DFT results

Within r2SCAN meta-GGA, Ba11In6O3 (I4/mcm) is found to have a formation energy per atom of -1.22 eV per atom.
Within r2SCAN meta-GGA, antiperovskite Fe3RhN (#221) is found to have a formation energy per atom of -0.14 eV per atom.
cubic TiSb (#198) was studied in r2SCAN meta-GGA, where its formation energy per atom equals -0.53 eV per atom. Experiment gives TiSb (P63/mmc) a formation enthalpy of -127 kJ/mol (give or take 0.025, at 298 K, by direct synthesis calorimetry).
Within r2SCAN meta-GGA, monoclinic Y3ScS6 (#11) is found to have a formation energy per atom of -2.35 eV per atom.
rhombohedral Mg2B (#160) was studied in r2SCAN meta-GGA, where its formation energy per atom equals -0.07 eV per atom.
monoclinic Cs3NbH8 (#8) was studied in r2SCAN meta-GGA, where its formation energy per atom equals -0.25 eV per atom.
Within r2SCAN meta-GGA, orthorhombic Zr3Pt (#63) is found to have a formation energy per atom of -0.61 eV per atom.
Cu2PdGa (P4/mmm) was studied in r2SCAN meta-GGA, where its formation energy per atom equals -0.29 eV per atom.
orthorhombic Mg5Au6Al (#71) was studied in r2SCAN meta-GGA, where its formation energy per atom equals -0.58 eV per atom.
Within r2SCAN+rVV10, triclinic C20H8F10O4 (#2) is found to have a formation energy per atom of -0.61 eV per atom.
Within r2SCAN meta-GGA, tetragonal ScCu4Zn4 (#139) is found to have a formation energy per atom of -0.11 eV per atom.
Within r2SCAN meta-GGA, tetragonal ZrPt2In7 (#139) is found to have a formation energy per atom of -0.48 eV per atom.
monoclinic FrTlO (#12) was studied in r2SCAN+rVV10, where its formation energy per atom equals -1.08 eV per atom.
Within r2SCAN meta-GGA, La4As2O4S5 (P1) is found to have a formation energy per atom of -2.35 eV per atom.
Within r2SCAN meta-GGA, tetragonal Rb3ZnF7 (#127) is found to have a formation energy per atom of -2.37 eV per atom.
Hf3Au4Al2 (C2/m) was studied in r2SCAN meta-GGA, where its formation energy per atom equals -0.56 eV per atom.
orthorhombic ScNbAs (#62) was studied in r2SCAN meta-GGA, where its formation energy per atom equals -1.00 eV per atom.
monoclinic Ca2Sn2As3 (#12) was studied in r2SCAN+rVV10, where its formation energy per atom equals -0.74 eV per atom.
Within r2SCAN+rVV10, tetragonal Sr4PtAsO (#107) is found to have a formation energy per atom of -1.57 eV per atom.
Within r2SCAN meta-GGA, orthorhombic La3NiRh2InSn2 (#38) is found to have a formation energy per atom of -0.81 eV per atom.
Within r2SCAN meta-GGA, tetragonal HfMn2Pd9 (#123) is found to have a formation energy per atom of -0.54 eV per atom.
tetragonal Y4ZrIn5 (#123) was studied in r2SCAN meta-GGA, where its formation energy per atom equals -0.55 eV per atom.
Within r2SCAN meta-GGA, orthorhombic Ba7In2P2 (#65) is found to have a formation energy per atom of -0.74 eV per atom.
Within r2SCAN meta-GGA, hexagonal La3PtCu2In3 (#189) is found to have a formation energy per atom of -0.64 eV per atom.